DFT results

PW91 predicts that alpha-quartz SiO2 (P3121) (+1.2% biaxial strain in the (0001) plane) has a volume of 13.1 Å³/atom. In experiments on unstrained SiO2 (P3221), the volume is 12.56 Å³/atom (298 K, diffraction).
PET-OMat-S (machine-learned potential) gives hexagonal WPb2 (P6222) a volume of 22.6 Å³/atom.